Simulation summary

Al4 Cu1 Ir1 Ni2 (Pmm2), Au(Ni) (site 2 of 4), 25% Au-doped by r²SCAN -> lattice constant a 2.963 Å, lattice parameter b 5.900 Å, lattice constant c 11.89 Å, mean dopant–neighbour distance over the 8 closest atoms 2.645 Å, change in average atomic volume 4.208 %
Ag2 S1 Se2 Sn1 (Cmc2_1) by r²SCAN -> volume per atom 27 Å³/atom
open-framework elemental silicon (Si24), Be(Si) (site 2 of 3), 1.67% Be-doped by HSE -> computed max. energy gap near EF 0.446 eV, computed E_LUMO − E_HOMO 0.000 eV; vs measured: undoped Si (Cmcm): band gap = 1.29 eV (powder, optical absorption edge)
AgAlS2 (Pna21), (010) surface, 7.9 Å film by HSE -> conduction band minimum below the vacuum level 3.5 eV